DFT results

* tetragonal NbO12Sc2Sr4Ta in I4/mmm, No. 139: DFT (PBE) theoretical band gap 1.14 eV
* orthorhombic AuNiSn8 in C222, No. 21: SevenNet-0 (machine-learned potential) (remark: without LO-TO splitting) top optical phonon 149 cm⁻¹
* MgZnO2 in P3m1, neutral Zn vacancy (site 1 of 3), 36-atom cell, from the pure elements: optB88-vdW (remark: doubtful: it includes the strain energy of another functional's geometry) defect formation energy 6.26 eV
* orthorhombic ZrP2 (zirconium diphosphide) in Pnma, No. 62, (010) face, 7.0 Å film: DFT (PBEsol) (remark: doubtful) density of states within about 0.2 eV of the Fermi level 0.287 states/eV per atom
* hexagonal close-packed titanium(0001) surface, 13.8 Å film: DFT (PBEsol) surface energy 2.17 J/m² [lab value: Ti (P63/mmc): mean surface energy = 1.7 J/m²]
* tetragonal In4N12Sc3Y5 in I-4m2, No. 119: DFT-LDA mean electron mass 0.23 electron masses
* monoclinic Ga2Li5NaZn in Cm, No. 8: PET-OMat-S (machine-learned potential) (remark: doubtful) volume 19.2 Å³ per atom
* tetragonal InBi (indium monobismuthide) in P4/nmm, No. 129, (100) face, 19.9 Å film: DFT (PBE) theoretical band gap 0.00 eV
* monoclinic ClKO3(010) surface, 11.2 Å film: BLYP theoretical band gap 5.32 eV [lab value: bulk ClKO3 (P21/m): band gap = 8.0 eV (reflection and photoemission yield spectra)]
* monoclinic Cd3HgTe4(010) surface in Cm, No. 8, 4.6 Å film: DFT-LDA (remark: doubtful: it includes the strain energy of another functional's geometry) surface energy 0.33 J/m²
* rhombohedral YCl (yttrium monochloride) in R-3m, No. 166: PBE+D3(BJ) energy of formation -1.56 eV per atom
* Pb2SSe in P4mm, (110) surface, 9.2 Å film: DFT-LDA (remark: doubtful: it includes the strain energy of another functional's geometry) surface energy 0.35 J/m²
* trigonal AsCaMn2P(11-20) surface in P3m1, No. 156, 3.7 Å film: DFT-LDA density of states within about 0.2 eV of the Fermi level 0.682 states/eV per atom, spin polarisation near the Fermi level 3.67 %, largest spin moment on one atom 2.607 μB
* monoclinic GeN8Si3Sn2 in Pm, No. 6: MACE-MPA-0 (machine-learned potential) volume 12.8 Å³ per atom
* orthorhombic GeSiW(010) surface in Pmmn, No. 59, 16.1 Å film: DFT (r2SCAN) density of states within about 0.2 eV of the Fermi level 0.442 states/eV per atom
* HfTiS4 in Pc, P substituting for S (site 4 of 4), 1 in 16: optB88-vdW (remark: doubtful: the moment doesn't fit the electron count, so bands are partly filled on this k-mesh) net spin moment of the cell 0.711 μB, largest spin moment on one atom 0.248 μB
* BaZnAsF in P4/nmm, (100) surface, 6.3 Å film: PET-MAD-S 1.6 (machine-learned potential) surface energy 0.71 J/m²
* trigonal SeTe2Zn3 in P3m1, No. 156, Ga incorporated on the Zn sublattice (site 5 of 6), 5.56% Ga: r2SCAN0 theoretical gap between filled and empty levels 0.000 eV
* triclinic Al3GaS2SeTe in P1, No. 1: SevenNet-l3i5 (machine-learned potential) energy of formation -0.59 eV per atom
* HfTa2ZrSi4 in Pmm2, under +2% of biaxial strain in the (001) plane ({10-10} on the underlying hexagonal axes): rev-vdW-DF2 density of states within about 0.4 eV of the Fermi level 0.466 states/eV per atom
* K2NiF4-type CrO4Sr2(001) surface, 6.4 Å film: DFT (PBEsol) net moment 0.28 μB per atom
* trigonal CCrMoN in P3m1, No. 156: DFT (PBE) (remark: doubtful) energy of formation -0.25 eV per atom
* fcc nickel(001) surface, 5.3 Å film: DFT (PBEsol) (remark: doubtful: it includes the strain energy of another functional's geometry) surface energy 2.64 J/m² [lab value: Ni (Fm-3m): mean surface energy = 2.28 J/m² (solid-vapor surface)]
* orthorhombic Au2CuSc3Si3 in Amm2, No. 38: DFT (PBE) volume 17.0 Å³ per atom